Calculated properties

LiF (F-43m, cubic) (at 6 GPa) was studied in PBEsol, where its computed band gap E_g equals 8.2 eV. Measurements on LiF (Fm-3m) at ambient pressure find an optical gap of 12.6 eV (lowest exciton).
zinc blende CdS (F-43m, cubic) (+1.5% strain along [111], no Poisson relaxation) was studied in Stillinger-Weber (force field) (remark: without LO-TO splitting), where its maximum zone-center phonon frequency (no LO-TO splitting) equals 378 cm⁻¹. Measurements on CdS (F-43m) find a highest zone-centre phonon of 246 cm⁻¹ (film, 4.1 nm, 100 K, in situ resonant Raman).
Within PBEsol, NiAg2Al5 (Pmm2, orthorhombic) ((001) biaxial strain, ε = +2.4%) (remark: doubtful) is found to have an energy relative to the unstrained structure of 7.293 meV/atom.
Within r2SCAN, In2GaYN4 (Pm, monoclinic) (at 6 GPa) is found to have a unit-cell parameter a of 5.417 Å, a length of lattice vector b of 3.473 Å, a c of 6.150 Å, a density of 6.378 g/cm3, a nearest-neighbor distance averaged over all atoms of 2.046 Å and a minimum first-shell distance around Y of 2.190 Å.
ordered MoGe0.5Si1.5 (Amm2, orthorhombic) (ε_[100] = +1.6%, uniaxial) was studied in PBEsol, where its density of states within about 0.2 eV of the Fermi energy equals 0.094 states/eV per atom, its energy relative to the unstrained structure equals 4.392 meV/atom and its uniaxial stress (tension positive) equals 6.456 GPa.
V2O3 (Ia-3) was studied in PBE, where its net magnetization equals 0.8 μB per atom.
Cu2ScGaO4 (Imm2) was studied in r2SCAN (remark: doubtful), where its harmonic mean of the directional hole effective masses equals 3.514 mₑ.
Hf2SiN4 (I-42d, tetragonal) ((001) biaxial strain, ε = +2.4%) was studied in MACE-MPA-0+D3(BJ) (machine-learned potential), where its V/N equals 12 Å³/atom.
Mg4V6O13 (C2, monoclinic) was studied in r2SCAN, where its max. atomic spin moment m_s equals 2.120 μ_B.
Within PBEsol, AlInO3 (R-3) is found to have a harmonic mean of the directional hole effective masses of 2.026 mₑ, a shear modulus (VRH average) of 91.16 GPa, a VRH Young's modulus of 237.2 GPa, a C11 of 352.4 GPa and a C12 of 152.4 GPa.
KCdVF7 (Cmcm, orthorhombic) was studied in PBE+U, where its V/N equals 15 Å³/atom.
Within PBEsol, B2 NiMn (at 10 GPa) is found to have a unit-cell parameter a of 2.821 Å, a density of 8.408 g/cm3 and a nearest-neighbor distance averaged over all atoms of 2.443 Å. Experiment gives NiMn (β, cubic, Pm-3m) at ambient pressure a = 2.97 Å (powder, precipitate isolated from aged Fe-Ni-Mn martensite, X-ray diffraction).
Within PBE, Ta4Pt3Ni9 (P-6m2, hexagonal) is found to have a computed gap between occupied and unoccupied bands at the sampled k-points (may overestimate the band gap, reported as 0 below 0.1 eV) of 0.00 eV.
Li4SnS3O (Cmc21, orthorhombic) was studied in RPBE, where its harmonic mean of the directional hole effective masses equals 0.993 mₑ.
rhombohedral AgBiSe2 was studied in PBEsol, where its unit-cell parameter a equals 4.132 Å, its c equals 19.28 Å, its density equals 8.298 g/cm3 and its nearest-neighbor distance averaged over all atoms equals 2.842 Å. Measurements on it find a = 4.165, c = 19.793 Å (diffraction). Measurements on AgBiSe2 (room-temperature phase, hexagonal, P-3m1) find a density of 7.94 g/cm³ (298 K, X-ray).
Within HSE06@PBE, Pb2SiN2Cl2 (C2/m, monoclinic) (at 6 GPa) is found to have a computed band gap E_g of 3.0 eV.
Within PBE, an isolated sheet of CuI is found to have an electron affinity (EA) of 2.7 eV.
Co6PtNi (P-6m2, hexagonal) (ε_[0001] = -1.6%, uniaxial) was studied in PBEsol, where its unit-cell parameter a equals 5.052 Å, its c equals 3.967 Å, its density equals 11.50 g/cm3, its nearest-neighbor distance averaged over all atoms equals 2.433 Å, its minimum first-shell distance around Pt equals 2.509 Å and its distance from Pt to its farthest first-shell neighbor equals 2.526 Å.
Ba2LaAg5S6 (C2/m, monoclinic) ((001) biaxial strain, ε = -1.2%) was studied in CHGNet 0.3.0 (machine-learned potential), where its energy relative to the unstrained structure equals 1.127 meV/atom and its average in-plane stress (σ_xx + σ_yy)/2 (tensile > 0) equals -0.609 GPa.
Within PBEsol, ordered InP0.8Sb0.2 (R3m, rhombohedral) ((0001) biaxial strain, ε = -3%) is found to have a V/N of 26 Å³/atom.
ordered Cd0.25Hg0.25Zn0.5S (P3m1, trigonal) ((10-10) biaxial strain, ε = +1%) was studied in Stillinger-Weber (force field), where its V/N equals 22 Å³/atom.
A sheet of ZrSn3S8 was studied in LDA, where its valence band maximum below the vacuum level equals 6.8 eV.
Within PET-OMat-S (machine-learned potential), LiCaGa (P-6m2, hexagonal) is found to have an enthalpy of formation of -0.3 eV atom⁻¹.
Within r2SCAN, W2SSe3 (P-3m1) (at 1.5 GPa) is found to have a computed minimum vertical band gap of 1.154 eV.